Computed values

rev-vdW-DF2 run on AlBi2FeO6 (space group #25) (remark: not the ground state; doubtful) finished: CBM effective mass = 2.23 m0
GGA-PBE run on Hf5N8Sn (space group #166), -2% biaxial strain in the (0001) plane finished: calculated Eg^dir = 1.480 eV
CHGNet 0.3.0 (machine-learned potential) run on β-NaFeO2-type LISe, -1% biaxial strain in the (010) plane finished: V/N = 27.1 Å³ per atom
SevenNet-l3i5 (machine-learned potential) run on La2O6RuSc (space group #123) finished: V/N = 13.1 Å³ per atom
MACE-MPA-0 (machine-learned potential) run on LuNbO4 (space group P-4m2) finished: V/N = 11.3 Å³ per atom
GGA-PBE run on quartz (silicon dioxide) (space group #154), -2.4% biaxial strain in the (0001) plane finished: lowest optical-branch frequency at the BZ center (negative for an imaginary mode) = 126.4 cm^-1, average electronic part of the relative permittivity = 2.476 [experimental value: unstrained SiO2 (α-quartz, P3121): electronic permittivity 2.4]
HSE06@PBE run on GeO8Si2Sn (space group #47), +1.6% uniaxial strain along [010] finished: calculated bandgap = 4.15 eV
SCAN run on K6Te4Zn (space group #186) (remark: doubtful: it includes the strain energy of another functional's geometry) finished: ΔHf = -1.10 eV atom⁻¹
PBE+D3 run on Ba2ZnBi2 (space group Ibam) finished: ΔHf = -0.76 eV atom⁻¹
PET-OMAD-S (machine-learned potential) run on N2TiZr (space group #166) finished: total energy with respect to the P-6m2 structure = -75.39 meV per atom
GFN1-xTB (tight binding) run on C2Ge2PbSi3 (space group #8) finished: electronic density of states near the Fermi level (within about 0.2 eV) = 0.190 states/eV per atom
SevenNet-l3i5 (machine-learned potential) run on Ba2O6PbSn (space group #123) finished: ΔHf = -1.93 eV atom⁻¹
SevenNet-0 (machine-learned potential) run on CNTiV (space group #123) finished: elastic constant C44 = 86.60 GPa, Poisson's ratio from the Hill-averaged bulk and shear moduli = 0.339, aggregate compressional wave velocity VP = 8.611 km/s, transverse sound velocity vt of the polycrystalline aggregate = 4.250 km/s, θD from the mean sound velocity = 669.3 K
PET-OMat-S (machine-learned potential) run on InN4Sc2Y (space group #119), -1.2% biaxial strain in the (110) plane finished: E_strain = 4.478 meV per atom, mean in-plane stress (negative in compression) = -4.681 GPa
GGA-PBEsol run on Cd7S5Se2 (space group #160) finished: harmonic mean of the directional hole effective masses = 0.284 m0
HSE06@PBE run on cristobalite-type BAsO4 (space group I-4) finished: calculated bandgap = 6.50 eV
GGA-PBE run on TaTi (space group #221) finished: ΔHf = 0.12 eV atom⁻¹
optB88-vdW run on MoSi2Ti (space group #26), +2.25% biaxial strain in the (100) plane, other dimensions held finished: calculated bandgap = 0.00 eV
GGA-PBE run on MnS5Zn4 (space group #156), -2.4% biaxial strain in the (11-20) plane, other dimensions held (remark: doubtful: the gap is so narrow that the bands may be crossed or inverted) finished: calculated bandgap = 0.14 eV
GGA-PBEsol run on β-PdZn (space group #123), -0.8% uniaxial strain along [001] (remark: without LO-TO splitting) finished: maximum zone-center phonon frequency (no LO-TO splitting) = 216 cm^-1
GGA-PBEsol run on Ir5La (space group #191) finished: electronic density of states near the Fermi level (within about 0.2 eV) = 1.292 states/eV per atom
GGA-PBE run on Li2ZrTeO6 (space group R3), +0.8% biaxial strain in the (0001) plane finished: CBM effective mass = 0.77 m0
PBE+U run on Al10Au2Eu (space group #63) finished: largest on-site spin moment = 6.710 μB
GW (G0W0@PBE) run on SeTe (space group #154), +1.6% biaxial strain in the (0001) plane finished: calculated Eg^dir = 0.574 eV [experimental value: unstrained Se0.5Te0.5 (alloy, P3121): optical gap 0.75 eV (approximate, nominal composition, optical absorption)]
GGA-PBEsol run on Pt6Si2Ti (space group #174), -3% biaxial strain in the (0001) plane finished: electronic density of states near the Fermi level (within about 0.2 eV) = 0.221 states/eV per atom, E_strain = 15.18 meV per atom, mean in-plane stress (negative in compression) = -5.764 GPa
LDA run on AlCo2Fe (space group #65), Cmmm order with 50% unlike pairs finished: magnetic moment = 1.25 μB per atom [experimental value: AlCo2Fe (Fm-3m): saturation moment per atom 1.175 μB (polycrystal, 10 K, M-H loop)]
GGA-PBEsol run on NbMnIrNi (space group Pmm2), -0.5% uniaxial strain along [100] finished: distance from manganese to the furthest atom in its first coordination sphere = 2.742 angstrom, mean lateral strain ε_lat = 0.112 %
GW (G0W0@PBE) run on Al2As3In (space group #156), +1.6% uniaxial strain along [0001] finished: calculated Eg^dir = 1.182 eV
PET-OMat-S (machine-learned potential) run on Re2Ta (space group #139) finished: bulk modulus = 290 GPa
PET-OMat-S (machine-learned potential) run on O5VW (space group #25), +4.5% biaxial strain in the (001) plane, other dimensions held finished: E_strain = 60.73 meV per atom, mean in-plane stress (negative in compression) = 14.39 GPa
HSE06@PBE run on Cd2MgO6Sn3 (space group #99), at 4.5 GPa finished: calculated Eg^dir = 1.498 eV
vdW-DF-cx run on BrCl2Cs3 (space group #71), -1.2% uniaxial strain along [100] finished: calculated Eg^dir = 4.742 eV